DFT results

## Ca2Rh3Pt [R-3m]
MS2 results
remark: doubtful: it includes the strain energy of another functional's geometry
formation energy from the elements: -0.49 eV per atom

## Hf4Pd5In [P4/mmm]
r2SCAN+SOC results
formation energy from the elements: -0.63 eV per atom

## Sc4AuCu2Zn [R-3m]
r2SCAN+SOC results
formation energy from the elements: -0.49 eV per atom

## OsBi6O12 [R-3]
DFT (PBEsol) results
formation energy from the elements: -1.25 eV per atom

## MnAu9Cu2 [P4/mmm]
r2SCAN meta-GGA results
remark: doubtful: it includes the strain energy of another functional's geometry
formation energy from the elements: -0.08 eV per atom

## V2TiReS8 [Amm2]
r2SCAN meta-GGA results
remark: doubtful: it includes the strain energy of another functional's geometry
formation energy from the elements: -1.03 eV per atom

## PdNi7Si8 [Cm]
DFT-LDA results
remark: doubtful: it includes the strain energy of another functional's geometry
formation energy from the elements: -0.58 eV per atom

## CsCu2P [I41/amd]
HSE06 hybrid DFT results
remark: doubtful: it includes the strain energy of another functional's geometry
formation energy from the elements: -0.27 eV per atom

## Sc2BiSbS6 [Cm]
rVV10 results
formation energy from the elements: -1.21 eV per atom

## fluorite-type tin(IV) oxide
DFT (PBEsol) results
formation energy from the elements: -1.49 eV per atom
observed: SnO2 (tetragonal, P42/mnm): formation enthalpy -577.6 kJ/mol, or -1.995 eV/atom (298.15 K)

## Sr2ZnN2O8 [C2/m]
HSE06 hybrid DFT results
formation energy from the elements: -1.27 eV per atom

## Nb5Pt [C2/m]
DFT (PBEsol) results
formation energy from the elements: -0.25 eV per atom

## Sc4Se [Cmce]
r2SCAN+rVV10 results
remark: doubtful: it includes the strain energy of another functional's geometry
formation energy from the elements: -0.58 eV per atom

## ZrMn2 [Fd-3m]
MACE-MPA-0 (machine-learned potential) results
formation energy from the elements: -0.24 eV per atom
observed: ZrMn2 (P63/mmc): formation enthalpy -74.1 kJ/mol (powder, high-temperature direct synthesis calorimetry)

## HfFe2 [Fd-3m]
DFT (PBEsol) results
formation energy from the elements: -0.37 eV per atom

## Co4Ni3Al [P2/m]
MACE-MPA-0 (machine-learned potential) results
formation energy from the elements: -0.10 eV per atom

## Nb10W [C2/m]
MACE-MPA-0 (machine-learned potential) results
formation energy from the elements: -0.01 eV per atom

## PbCdSSe [P2/m]
PET-OMAD-S (machine-learned potential) results
formation energy from the elements: -0.46 eV per atom

## Ni2Pd4Cu3In3 [P3m1]
rSCAN results
remark: doubtful: it includes the strain energy of another functional's geometry
formation energy from the elements: -0.22 eV per atom

## Sc5Pt4Sn [P4/mmm]
r2SCAN+rVV10 results
remark: doubtful: it includes the strain energy of another functional's geometry
formation energy from the elements: -1.17 eV per atom

## Ca2NiO4 [I4/mmm], spins ferromagnetic
mBEEF results
remark: doubtful: it includes the strain energy of another functional's geometry
formation energy from the elements: -2.24 eV per atom

## K2MgBr2Cl2 [I4/mmm]
r2SCAN meta-GGA results
formation energy from the elements: -2.12 eV per atom

## Re5Ga [Cmmm]
TM results
remark: doubtful: it includes the strain energy of another functional's geometry
formation energy from the elements: 0.15 eV per atom

## ordered In0.8Al0.2P0.8Sb0.2 [Imm2]
GAM results
formation energy from the elements: 0.01 eV per atom

## Pd3InSnBi [R3]
PET-OMAD-S (machine-learned potential) results
formation energy from the elements: -0.34 eV per atom

## PbHgSnS3 [P3m1]
HSE06 hybrid DFT results
remark: doubtful: it includes the strain energy of another functional's geometry
formation energy from the elements: -0.28 eV per atom

## Nb4TiSe8Te2 [P3m1]
vdW-DF-C09 results
remark: doubtful: it includes the strain energy of another functional's geometry
formation energy from the elements: -0.86 eV per atom

## Y2CoMnO6 [R-3]
r2SCAN-L results
remark: doubtful: it includes the strain energy of another functional's geometry
formation energy from the elements: -2.70 eV per atom

## ordered In0.8Ga0.2P0.8As0.2 [R3m]
r2SCAN meta-GGA results
formation energy from the elements: -0.37 eV per atom

## Ni3Pt5Si4 [I-42m], I-42m ordered phase, 42% dissimilar pairs
DFT-LDA results
remark: doubtful: it includes the strain energy of another functional's geometry
formation energy from the elements: -0.63 eV per atom

## In3Au2Sb5 [C2/m]
r2SCAN meta-GGA results
formation energy from the elements: -0.04 eV per atom

## Ga3Se3S [R-3m]
HSE06 hybrid DFT results
formation energy from the elements: -0.50 eV per atom